Sr₃PBi in Pm3̄m was studied in PBEsol+D3(BJ), where its G_VRH equals 25.31 GPa, its polycrystalline Young's modulus (Hill) equals 61.52 GPa, its elastic modulus C11 equals 98.45 GPa, its elastic modulus C12 equals 4.77 GPa, its elastic modulus C44 equals 16.33 GPa and its Poisson's ratio (Hill) equals 0.215.
NbAlCoNi in Pmmm was studied in PET-OMat-S (machine-learned potential), where its G_VRH equals 53.95 GPa, its polycrystalline Young's modulus (Hill) equals 146.8 GPa, its Poisson's ratio (Hill) equals 0.361, its polycrystalline longitudinal elastic wave velocity vl equals 5.797 km s⁻¹, its shear sound speed (polycrystalline) equals 2.706 km s⁻¹ and its Debye temperature (elastic) equals 382.1 K.
B1 BeSe was studied in PBEsol, where its G_VRH equals 72.44 GPa, its polycrystalline Young's modulus (Hill) equals 173.0 GPa, its ΔE relative to the ZB phase equals 477.4 meV atom⁻¹, its Poisson's ratio (Hill) equals 0.194, its polycrystalline longitudinal elastic wave velocity vl equals 6.150 km s⁻¹ and its shear sound speed (polycrystalline) equals 3.789 km s⁻¹.
Within PET-OMat-S (machine-learned potential), MnCoPI in P3m1 is found to have a G_VRH of 14.52 GPa, a polycrystalline Young's modulus (Hill) of 38.57 GPa, an elastic modulus C11 of 80.33 GPa, an elastic modulus C12 of 20.20 GPa, an elastic modulus C13 of 17.55 GPa and an elastic modulus C33 of 66.45 GPa.
Cu3IBr2 in P-3m1 was studied in GFN1-xTB (tight binding), where its G_VRH equals 22.42 GPa, its polycrystalline Young's modulus (Hill) equals 60.62 GPa, its elastic modulus C11 equals 98.51 GPa, its elastic modulus C12 equals 54.15 GPa and its elastic modulus C13 equals 53.44 GPa.
CaPbSn₂O₆ in P4/mmm was studied in PBE, where its G_VRH equals 80.38 GPa, its polycrystalline Young's modulus (Hill) equals 204.0 GPa, its elastic modulus C11 equals 275.6 GPa, its elastic modulus C12 equals 83.93 GPa and its elastic modulus C13 equals 82.47 GPa.
Within MACE-MPA-0 (machine-learned potential), CuZn₃O₄ in Cm is found to have a G_VRH of 30.50 GPa, a polycrystalline Young's modulus (Hill) of 84.53 GPa, a Poisson's ratio (Hill) of 0.386, a polycrystalline longitudinal elastic wave velocity vl of 5.484 km s⁻¹, a shear sound speed (polycrystalline) of 2.364 km s⁻¹ and a Debye temperature (elastic) of 344.4 K.
Within MACE-MPA-0 (machine-learned potential), CoRhAl₂ in Imm2 is found to have a G_VRH of 105.8 GPa, a polycrystalline Young's modulus (Hill) of 269.0 GPa, a Poisson's ratio (Hill) of 0.271, a polycrystalline longitudinal elastic wave velocity vl of 6.898 km s⁻¹, a shear sound speed (polycrystalline) of 3.864 km s⁻¹ and a Debye temperature (elastic) of 549.6 K.
Within rVV10, In₂TeSe in R3m is found to have a G_VRH of 13.27 GPa, a polycrystalline Young's modulus (Hill) of 34.02 GPa, an elastic modulus C11 of 54.06 GPa, an elastic modulus C12 of 18.21 GPa, an elastic modulus C13 of 14.39 GPa and an elastic modulus C33 of 36.59 GPa.
Mn₅Pd in P3̄m1 was studied in MACE-MPA-0 (machine-learned potential), where its G_VRH equals 40.92 GPa, its polycrystalline Young's modulus (Hill) equals 109.1 GPa, its elastic modulus C11 equals 203.1 GPa, its elastic modulus C12 equals 69.28 GPa, its elastic modulus C13 equals 49.66 GPa and its elastic modulus C33 equals 239.3 GPa.
Within PET-OMat-S (machine-learned potential), Mg₆Zn₂AlN in P4/mmm is found to have a G_VRH of 10.10 GPa, a polycrystalline Young's modulus (Hill) of 27.71 GPa, an elastic modulus C11 of 83.20 GPa, an elastic modulus C12 of 9.48 GPa, an elastic modulus C13 of 10.88 GPa and an elastic modulus C33 of 96.55 GPa.
MnFePtNi in Pmmm was studied in PET-OMat-S (machine-learned potential), where its G_VRH equals 71.04 GPa, its polycrystalline Young's modulus (Hill) equals 175.4 GPa, its Poisson's ratio (Hill) equals 0.234, its polycrystalline longitudinal elastic wave velocity vl equals 4.183 km s⁻¹, its shear sound speed (polycrystalline) equals 2.464 km s⁻¹ and its Debye temperature (elastic) equals 346.3 K.
HgZnSeTe in R3m was studied in SevenNet-l3i5+D3(BJ) (machine-learned potential), where its G_VRH equals 13.71 GPa, its polycrystalline Young's modulus (Hill) equals 37.56 GPa, its elastic modulus C11 equals 71.35 GPa, its elastic modulus C12 equals 39.30 GPa, its elastic modulus C13 equals 32.50 GPa and its elastic modulus C33 equals 81.38 GPa.
MgZnIn₄N₄F₄ in F4̄3m was studied in SevenNet-0 (machine-learned potential), where its G_VRH equals 24.94 GPa, its polycrystalline Young's modulus (Hill) equals 68.02 GPa, its elastic modulus C11 equals 105.9 GPa, its elastic modulus C12 equals 71.87 GPa, its elastic modulus C44 equals 32.22 GPa and its Poisson's ratio (Hill) equals 0.364.
Within PBE, wurtzite CdO in P6₃mc (remark: doubtful) is found to have a G_VRH of 17.99 GPa, a polycrystalline Young's modulus (Hill) of 50.64 GPa, an elastic modulus C11 of 121.9 GPa, an elastic modulus C12 of 86.24 GPa, an elastic modulus C13 of 76.51 GPa and an elastic modulus C33 of 103.0 GPa.
Within GFN1-xTB (tight binding), NbRu₃O₈ in R3̄ is found to have a G_VRH of 23.83 GPa, a polycrystalline Young's modulus (Hill) of 67.79 GPa, an elastic modulus C11 of 179.7 GPa, an elastic modulus C12 of 116.9 GPa, an elastic modulus C13 of 124.2 GPa and an elastic modulus C33 of 230.2 GPa.
SbI3 in P-31m was studied in LDA, where its G_VRH equals 6.75 GPa, its polycrystalline Young's modulus (Hill) equals 17.29 GPa, its elastic modulus C11 equals 29.23 GPa, its elastic modulus C12 equals 9.73 GPa and its elastic modulus C13 equals 5.87 GPa.
Within MACE-MPA-0 (machine-learned potential), Ba3SnHf2O9 in P4/mmm is found to have a G_VRH of 91.58 GPa, a polycrystalline Young's modulus (Hill) of 228.1 GPa, an elastic modulus C11 of 280.3 GPa, an elastic modulus C12 of 83.37 GPa, an elastic modulus C13 of 84.37 GPa and an elastic modulus C33 of 279.4 GPa.
PdFePt2Ni4 in Pmmm was studied in PET-OMat-S (machine-learned potential), where its G_VRH equals 83.91 GPa, its polycrystalline Young's modulus (Hill) equals 217.1 GPa, its Poisson's ratio (Hill) equals 0.293, its polycrystalline longitudinal elastic wave velocity vl equals 4.745 km s⁻¹, its shear sound speed (polycrystalline) equals 2.565 km s⁻¹ and its Debye temperature (elastic) equals 364.2 K.
Al₃Sn in C2/m was studied in PET-OMAD-S (machine-learned potential), where its G_VRH equals 11.29 GPa, its polycrystalline Young's modulus (Hill) equals 31.96 GPa, its Poisson's ratio (Hill) equals 0.416, its polycrystalline longitudinal elastic wave velocity vl equals 4.263 km s⁻¹, its shear sound speed (polycrystalline) equals 1.618 km s⁻¹ and its Debye temperature (elastic) equals 204.0 K.
SiGe in I4̄m2 was studied in PBE, where its G_VRH equals 55.25 GPa, its polycrystalline Young's modulus (Hill) equals 132.5 GPa, its elastic modulus C11 equals 155.2 GPa, its elastic modulus C12 equals 20.81 GPa and its elastic modulus C13 equals 45.12 GPa.
HfZr₂TiN₄ in C2 was studied in SevenNet-l3i5 (machine-learned potential), where its G_VRH equals 126.1 GPa, its polycrystalline Young's modulus (Hill) equals 325.7 GPa, its max. Γ phonon freq. (computed cell) equals 694.4 cm-1, its energy relative to the Pmm2 ordering with 62% unlike pairs equals -4.243 meV atom⁻¹, its Poisson's ratio (Hill) equals 0.291 and its polycrystalline longitudinal elastic wave velocity vl equals 7.165 km s⁻¹.
Within PET-OMat-S (machine-learned potential), PrMn3C2 in P6/mmm is found to have a G_VRH of 93.73 GPa, a polycrystalline Young's modulus (Hill) of 242.8 GPa, an elastic modulus C11 of 317.7 GPa, an elastic modulus C12 of 177.6 GPa, an elastic modulus C13 of 126.2 GPa and an elastic modulus C33 of 292.0 GPa.
Within PET-OMat-S (machine-learned potential), Pd is found to have a G_VRH of 36.21 GPa, a polycrystalline Young's modulus (Hill) of 101.0 GPa, an elastic modulus C11 of 178.4 GPa, an elastic modulus C12 of 149.6 GPa and an elastic modulus C44 of 65.79 GPa. Measurements on Pd (Fm-3m) find a shear modulus of 43.6 GPa (fcc, 298 K, annealed), a Young's modulus of 115 GPa (fcc, 293 K, static), a C11 of 234.1 GPa, a C12 of 175.2 GPa (280 K) and a C44 of 71.7 GPa (single crystal).
KClF₄ in I4/mcm was studied in PET-MAD-S 1.6 (machine-learned potential), where its G_VRH equals 8.56 GPa, its polycrystalline Young's modulus (Hill) equals 22.77 GPa, its elastic modulus C11 equals 29.88 GPa, its elastic modulus C12 equals 14.67 GPa, its elastic modulus C13 equals 20.35 GPa and its elastic modulus C33 equals 33.32 GPa.
Within SevenNet-0 (machine-learned potential), BaGe₂O₅ in P1̄ is found to have a G_VRH of 43.44 GPa, a polycrystalline Young's modulus (Hill) of 108.3 GPa, a Poisson's ratio (Hill) of 0.247, a polycrystalline longitudinal elastic wave velocity vl of 4.762 km s⁻¹, a shear sound speed (polycrystalline) of 2.762 km s⁻¹ and a Debye temperature (elastic) of 385.9 K.
Within SevenNet-l3i5 (machine-learned potential), InAl2GaN3Sb in P1 is found to have a G_VRH of 24.93 GPa, a polycrystalline Young's modulus (Hill) of 65.97 GPa, a Poisson's ratio (Hill) of 0.323, a polycrystalline longitudinal elastic wave velocity vl of 4.317 km s⁻¹, a shear sound speed (polycrystalline) of 2.207 km s⁻¹ and a Debye temperature (elastic) of 290.2 K.
Within PET-OMAD-S (machine-learned potential), TiW₆ in Fmmm is found to have a G_VRH of 96.30 GPa and a polycrystalline Young's modulus (Hill) of 256.8 GPa.
PtP₂ in Pa3̄ (on the lattice of PtAs2) was studied in PET-OMAD-S (machine-learned potential), where its G_VRH equals 83.76 GPa, its polycrystalline Young's modulus (Hill) equals 189.0 GPa, its elastic modulus C11 equals 219.4 GPa, its elastic modulus C12 equals 17.33 GPa, its elastic modulus C44 equals 73.88 GPa and its Poisson's ratio (Hill) equals 0.128.
Within PET-OMAD-S (machine-learned potential), hcp Au is found to have a G_VRH of 26.12 GPa, a polycrystalline Young's modulus (Hill) of 74.34 GPa and a ΔE vs. FCC of 5.08 meV atom⁻¹. Experiment gives Au (Fm-3m) a shear modulus of 27 GPa (approximate value) and a Young's modulus of 81 GPa (hard).
Within PET-OMat-S (machine-learned potential), FeCoNi in P3m1 is found to have a G_VRH of 56.34 GPa, a polycrystalline Young's modulus (Hill) of 152.0 GPa, an elastic modulus C11 of 289.0 GPa, an elastic modulus C12 of 138.8 GPa, an elastic modulus C13 of 84.52 GPa and an elastic modulus C33 of 316.1 GPa. Experiment gives FeCoNi (alloy, Fm-3m) a shear modulus of 65 GPa (isotropic average from single-crystal sound velocities). Experiment gives FeCoNi (Fm-3m) a Young's modulus of 162 GPa (polycrystal).
Pd₂CoNi in P6̄m2 was studied in EAM (force field), where its G_VRH equals 49.94 GPa, its polycrystalline Young's modulus (Hill) equals 136.0 GPa, its elastic modulus C11 equals 253.0 GPa, its elastic modulus C12 equals 149.3 GPa, its elastic modulus C13 equals 107.5 GPa and its elastic modulus C33 equals 243.5 GPa.